{"compound": "CNH6F", "space_group": "R3m", "system": "ε_biax = +1% in the (0001) plane", "method": "LDA", "computed smallest direct gap [eV]": 6.472}
{"compound": "MgB2C2", "space_group": "Pnnm", "system": "10 GPa", "method": "DSH", "computed smallest direct gap [eV]": 2.781}
{"compound": "Ag3TaSSe3", "space_group": "R3m", "method": "HSE06+BSE", "binding energy of the lowest direct exciton [eV]": 0.649, "energy of the lowest bright exciton [eV]": 2.517}
{"compound": "BaHOCl", "space_group": "P63mc", "method": "r2SCAN+D3(BJ)", "static dielectric constant": 7}
{"compound": "ordered CGe0.4Si0.6", "space_group": "Imm2", "method": "HSE06", "density of states within about 0.2 eV of the Fermi level [states/eV per atom]": 0.242}
{"compound": "TiPdS2", "space_group": "R-3m", "method": "PBEsol", "lowest optical phonon at the zone centre (negative if imaginary) [cm⁻¹]": 81.09}
{"compound": "AlBNP", "space_group": "Pmc21", "system": "+1.5% biaxial strain in the (100) plane", "method": "r²SCAN", "volume [Å³/atom]": 12}
{"compound": "AlRh2Si", "space_group": "P4/mmm", "method": "MACE-MPA-0 (machine-learned potential)", "remark": "without LO-TO splitting", "highest zone-center phonon [cm-1]": 383}
{"compound": "Na2HgSiSeTe3", "space_group": "Cm", "method": "PBEsol", "elastic Debye temperature [K]": 133.6}
{"compound": "Pt3Pd3Ag3InGa2", "space_group": "Cmm2", "method": "PET-MAD-S 1.6 (machine-learned potential)", "formation energy [eV/atom]": -0.4}
{"compound": "SrCa4O5", "space_group": "C2/m", "system": "+1.6% biaxial strain in the (001) plane, other dimensions held", "method": "r²SCAN", "mean in-plane stress, positive in tension [GPa]": 3.976}
{"compound": "Y3CoAl3Sn2", "space_group": "P-62m", "method": "PBEsol", "volume [Å³/atom]": 21}
{"compound": "A15 Nb3Si", "space_group": "Pm-3n", "method": "PBEsol", "computed band gap [eV]": 0.0, "lab value": "band gap 0 eV (A15, a metal, no gap)"}
{"compound": "ordered Sn0.125Ge0.625Si0.25", "space_group": "Amm2", "method": "PBEsol", "lowest optical phonon at the zone centre (negative if imaginary) [cm⁻¹]": 44.14}
{"compound": "Bi3SbO8", "space_group": "P-1", "method": "r²SCAN", "static dielectric constant": 23}
{"compound": "Ba3B2Ti3O12", "space_group": "P-62m", "system": "ε_biax = -0.8% in the (0001) plane", "method": "HSE06", "computed smallest direct gap [eV]": 4.157}
{"compound": "cinnabar-type mercury(II) selenide", "method": "PBEsol", "computed band gap [eV]": 0.5, "lab value": "HgSe (F-43m): band gap 0.0 eV (zero-gap material)"}
{"compound": "chalcopyrite silver thioaluminate", "system": "ε_biax = +1.2% in the (001) plane", "method": "PBEsol", "computed band gap [eV]": 1.8, "lab value": "unstrained AgAlS2 (I-42d): band gap 3.19 eV (single crystal, 300 K, thermoreflectance)"}
{"compound": "KTlCu4Nb2S8", "space_group": "Pm", "system": "(100) plane strained biaxially by +2%, remaining dimensions unchanged", "method": "r²SCAN", "mean distance to the nearest neighbour [Å]": 2.432, "shortest distance from Nb to its first shell of neighbours [Å]": 2.282, "longest distance from Nb to its first shell of neighbours [Å]": 2.333}
{"compound": "Ca2CdZn2Te5", "space_group": "I-4m2", "method": "r²SCAN", "remark": "without LO-TO splitting", "highest zone-center phonon [cm-1]": 244}
{"compound": "Be3Hg2ZnTe6", "space_group": "P3m1", "method": "PBEsol", "elastic Debye temperature [K]": 207.2}
{"compound": "TaFeRh2", "space_group": "P4/mmm", "system": "on the lattice of TaRuRh2", "method": "PBEsol+SOC", "density of states within about 0.2 eV of the Fermi level [states/eV per atom]": 0.949, "largest spin moment on one atom [μB]": 1.990, "largest orbital moment on one atom, in size [μB]": 0.083}
{"compound": "Sc3Ni2Zn", "space_group": "P4/mmm", "system": "on the lattice of Sc3Pd2Zn", "method": "HSE06", "computed band gap [eV]": 0.0}
{"compound": "Hf2Nb2Zn", "space_group": "I4/mmm", "method": "MACE-MPA-0 (machine-learned potential)", "highest zone-centre vibration of the computed cell [cm⁻¹]": 190.1}